Simulation summary

[GGA-PBEsol] Ca2SSe (R-3m): volume = 24 Å^3/atom
[GGA-PBEsol] Cd2Zn5S5Te2 (R3m) (remark: without LO-TO splitting): maximum zone-center phonon frequency (no LO-TO splitting) = 328 1/cm
[HSE06] orthorhombic OsB2 (Pmmn), at 3 GPa: volume = 9 Å^3/atom [measured: OsB2 (Pmmn) at ambient pressure: volume = 9.14 Å³/atom (diffraction)]
[GGA-PBEsol] trigonal InGa5N5As (P3m1, trigonal): Voigt–Reuss–Hill shear modulus = 62.09 GPa, Hill Young's modulus EH = 162.0 GPa, C11 = 228.7 GPa, C12 = 90.47 GPa, C13 = 82.68 GPa, C33 = 277.6 GPa
[HSE12s] tetragonal ordered AgIn2.5Al0.5 (I4/mmm, tetragonal): DOS within ~0.2 eV of EF = 0.418 states/eV per atom
[PET-OMat-S (machine-learned potential)] tetragonal Rh4IrAl5 (P4/mmm, tetragonal): bulk elastic modulus = 197 GPa
[DD-RSH-CAM] BeTe (F-43m), +1% uniaxial strain along [001]: computed energy band gap = 2.8 eV [measured: unstrained BeTe (F-43m): band gap = 2.8 eV]
[GGA-PBEsol] tetragonal Mg2NbAg3 (P4/mmm, tetragonal), keeping the Mg2NbPd3 lattice: phonon-limited in-plane resistivity ρab at 300 K = 6.457 μΩ cm, phonon resistivity ρph parallel to c at T = 300 K = 18.85 μΩ cm, electron MFP at 300 K = 14.93 nm
[HSEsol] AuCu2SbS4 (I-42m), +2% uniaxial strain along [001] (remark: doubtful): computed energy band gap = 0.5 eV
[rev-vdW-DF2] tetragonal Ga2PN (P4/mmm, tetragonal), +2.4% isotropic strain within the (001) plane: volume = 14 Å^3/atom
[r²SCAN] tetragonal ordered Ga0.2Al0.8As (I-4m2, tetragonal): volume = 23 Å^3/atom
[DD-r2SCANH] trigonal CsLiSnCl6 (P312, trigonal): computed energy band gap = 6.8 eV
[GAM] LaIrPt (P-6m2), on the lattice of LaIrNi: computed energy band gap = 0.0 eV
[r²SCAN] orthorhombic Sn3C (Imm2, orthorhombic) (remark: without LO-TO splitting): maximum zone-center phonon frequency (no LO-TO splitting) = 1500 1/cm
[r2SCAN+D4] rhombohedral CdZn4SeTe4 (R3m, rhombohedral), -2.4% isotropic strain within the (10-10) plane: strain energy per atom = 9.601 meV per atom, average in-plane stress (tensile positive) = -2.296 GPa
[r²SCAN] monoclinic Na2YScSeS3 (Pm, monoclinic) (remark: doubtful): effective mass of electrons = 0.67 m_e
[GW (G0W0 from r2SCAN)] orthorhombic sulfur (S) (C2221, orthorhombic): computed energy band gap = 3.1 eV [measured: S (orthorhombic, Fddd): band gap = 2.6 eV]
[r²SCAN] TaMo5 (C2/m): average of the 8 shortest interatomic distances from the Ta site = 2.761 angstrom
[HSE06] monoclinic ordered Sr0.25Ca0.75Ag2 (Cm, monoclinic): E_form = -0.3 eV per atom
[SevenNet-l3i5 (machine-learned potential)] orthorhombic Zr2Fe2Al (Immm, orthorhombic), -3% axial strain in the [100] direction: lowest ω_opt(Γ) (< 0 if imaginary) = 121.6 1/cm
[GGA-PBEsol] tetragonal Rb2ZrCl4Br2 (I4/mmm, tetragonal) (remark: doubtful): hole eff. mass (directional harmonic avg.) = 1.316 m_e
[PET-OMat-S (machine-learned potential)] hexagonal strontium oxide (SrO) (P63/mmc, hexagonal): ΔE relative to the B1 phase = 51.95 meV per atom
[GGA-PBEsol] tetragonal MgPtCu2 (P4/mmm, tetragonal): volume = 13 Å^3/atom
[HSE03+SOC] trigonal CoCuSn2 (P-3m1, trigonal): computed energy band gap = 0.0 eV
[HSE06] Ba2CrSbO6 (Fm-3m), -0.75% biaxial strain in the (111) plane: lowest ω_opt(Γ) (< 0 if imaginary) = 130.8 1/cm
[r²SCAN] SrAlSiP3 (P21): ρ_calc = 2.788 g cm⁻³, average nearest-neighbor distance = 2.386 angstrom, unit-cell parameter a = 7.020 angstrom, unit cell dimension b = 6.299 angstrom, lattice parameter c = 7.219 angstrom, angle β between the conventional lattice vectors a and c = 118.5 deg
[HSE06] trigonal ordered Sn0.25Ge0.75Pb2 (P3m1, trigonal): DOS within ~0.4 eV of EF = 0.188 states/eV per atom
[HISS] hexagonal tungsten mononitride (WN) (P-62m, hexagonal), keeping the TaN lattice: DOS within ~0.2 eV of EF = 0.692 states/eV per atom
[HSE06] trigonal Cd3HgS2Te2 (P3m1, trigonal), external pressure of 6 GPa: unit-cell parameter a = 4.247 angstrom, lattice parameter c = 14.00 angstrom, ρ_calc = 6.512 g cm⁻³, average nearest-neighbor distance = 2.546 angstrom, average of the 4 shortest interatomic distances from the Hg site = 2.652 angstrom
[r²SCAN] rhombohedral Mo3Co3Al2 (R32, rhombohedral), external pressure of 12 GPa: volume = 13 Å^3/atom
[GGA-PBEsol] tetragonal hafnium oxysulfide (HfOS) (P4/nmm, tetragonal): volume = 13 Å^3/atom
[SCAN] MgIrAgIn (F-43m): volume = 17 Å^3/atom